Calculated properties

Pb4HgSe3Te2 (R3m) was studied in DFT-PBEsol (remark: doubtful), where its electron effective mass m* equals 0.17 m₀. GaAlLa2 (Amm2, orthorhombic) was studied in DFT-HSE06, where its formation energy per atom equals -0.58 eV/atom. Within DFT-PBEsol, GaCuO2 (I-42d, tetragonal) (remark: without LO-TO splitting) is found to have a top zone-centre optical mode of 645 cm⁻¹. When GaCuO2 (rhombohedral delafossite, R-3m) is measured, the highest zone-centre phonon is 729 cm⁻¹ (Raman spectroscopy). Within DFT-PBEsol, CuNiTi (I4mm, tetragonal) is found to have a formation energy per atom of -0.33 eV/atom. Within DFT-r2SCAN, Cu2YLa (Amm2, orthorhombic) is found to have a volume of 23.3 Å³ per atom. Within DFT-PBEsol, Pd4Zn2AgSn (P4/mmm) is found to have a formation energy per atom of -0.42 eV/atom. RhCoNb10 (C2/m, monoclinic) was studied in DFT-HSE06, where its density of states within about 0.4 eV of the Fermi energy equals 0.685 states/eV per atom. La3SbBi2 (Immm, orthorhombic) was studied in DFT-HSE06, where its computed E_gap equals 0.00 eV. Within DFT-HSE06, BaGa6 (P4/mmm) is found to have a density of states within about 0.2 eV of the Fermi energy of 0.328 states/eV per atom. Within DFT-PBEsol, K3Sc3Se2STe3 (Cm) (-0.8% uniaxial strain along [100]) is found to have a volume of 27.5 Å³ per atom. Zn3MgCd2O6 (P1, triclinic) was studied in MACE-MPA-0 (machine-learned potential) (remark: without LO-TO splitting), where its top zone-centre optical mode equals 505 cm⁻¹. AuAgRu4Y6 (I4/mmm, tetragonal) was studied in PET-OMAD-S (machine-learned potential), where its B0 equals 97 GPa. Within SevenNet-l3i5+D3(BJ) (machine-learned potential), ZnMg4S5 (R3m, rhombohedral) is found to have a formation energy per atom of -1.37 eV/atom. V2MgSe4 (C2/m, monoclinic) was studied in DFT-PBEsol, where its density of states within about 0.2 eV of the Fermi energy equals 0.496 states/eV per atom, its Hill-averaged shear modulus GH equals 39.84 GPa, its modulus of elasticity (Hill average) equals 101.5 GPa, its Poisson's ratio (Voigt–Reuss–Hill average) equals 0.274, its polycrystalline longitudinal elastic wave velocity vl equals 4.748 km s⁻¹ and its polycrystalline shear wave velocity equals 2.648 km s⁻¹. Within rVV10, NbMoSe3Te (P3m1) (remark: doubtful: two programs disagree under rVV10) is found to have a density of states within about 0.2 eV of the Fermi energy of 0.491 states/eV per atom and a maximum site-projected spin moment of 0.327 μB. MoCo2B4 (Immm) was studied in DFT-PBEsol, where its density of states within about 0.2 eV of the Fermi energy equals 0.264 states/eV per atom.